Calculated properties

With r2SCAN, we obtain for the (110) surface of Mn2IrSi (space group F-43m) (4.1 Å film) a magnetic moment of 2.1 μB/atom. Calculations on Co₄Ni₅ (space group I4/mmm) with HISS yield a magnetic moment of 1.3 μB/atom. With WC, we obtain for F₆GaV (space group P1̄) a magnetic moment of 0.2 μB/atom. With HSE06, we obtain for Fe8Pt (space group I4/mmm) a magnetic moment of 2.6 μB/atom. With r2SCAN+rVV10, we obtain for the (110) surface of RuFeIrSi (space group F-43m) (4.2 Å film) a magnetic moment of 1.1 μB/atom. With r2SCAN, we obtain for Hf₂N₅VZr₂ (space group C2/m) (remark: doubtful) a magnetic moment of 0.2 μB/atom. Calculations on the (010) surface of Co₃Si (space group Cmcm) (3.7 Å film) with LDA (remark: doubtful) yield a magnetic moment of 0.9 μB/atom. Calculations on AsCo₂PSr (space group I4mm) with PBEsol+SOC yield a magnetic moment of 0.1 μB/atom. Calculations on Al₃Fe₂ (space group I4/mmm) with WC yield a magnetic moment of 0.0 μB/atom. As measured, Cu2Ge2U (I4/mmm) has a saturation moment per atom of 0.348 μB (single crystal, 2 K, SQUID magnetometry). Calculations on Cu₂Ge₂U (space group I4/mmm) with optB86b-vdW yield a magnetic moment of 0.5 μB/atom. With WC, we obtain for the (001) surface of FeZn2 (space group I41/amd) (21.8 Å film) a magnetic moment of 0.7 μB/atom. Calculations on the (100) surface of Ge₂NdRh₂ (space group I4/mmm) (8.2 Å film) with PBEsol yield a magnetic moment of 0.7 μB/atom. Calculations on a slab cut parallel to the (112̄0) plane of C₂TiV₂ (about 7 Å thick (on the ordered crystal's own axes), with Mo for the outermost Ti) with HSE06 yield a magnetic moment of 0.2 μB/atom. With BEEF-vdW, we obtain for CoPt₅ (space group Cmmm) a magnetic moment of 0.6 μB/atom. With N12, we obtain for the (100) surface of LiFeN (space group Pmn21) (7.1 Å film) a magnetic moment of 0.2 μB/atom. With LDA, we obtain for the (110) surface of Co4Ga3Ge (space group P4/mmm) (6.0 Å film) a magnetic moment of 0.0 μB/atom. Calculations on As₂MnY₆ (space group P6̄2m) with LDA yield a magnetic moment of 0.0 μB/atom. Calculations on a two-dimensional structure of FeNiSe₄ (space group C2/m) (2 layers) with LDA yield a magnetic moment of 0.2 μB/atom. Calculations on FeLiO₆Sn₂ (space group C2/c) with r2SCAN+rVV10 (remark: not the ground state) yield a magnetic moment of 0.5 μB/atom. Calculations on the (110) surface of F₈Fe₂Hf (space group I4̄2m) (7.0 Å film) with HISS yield a magnetic moment of 0.7 μB/atom. Calculations on Cl₃V (space group C2/m) with HSE06+D3(BJ) yield a magnetic moment of 0.5 μB/atom. With optPBE-vdW, we obtain for a slab cut parallel to the (001) plane of CoPt (about 7 Å thick, with Rh for the outermost Pt) (remark: doubtful) a magnetic moment of 1.3 μB/atom. Calculations on the (100) surface of VRh2Ga (space group I4/mmm) (7.8 Å film) with SOGGA yield a magnetic moment of 0.2 μB/atom. With r2SCAN+rVV10, we obtain for the (10-10) surface of La3CrAl3Ge2 (space group P-62m) (6.2 Å film) a magnetic moment of 0.5 μB/atom.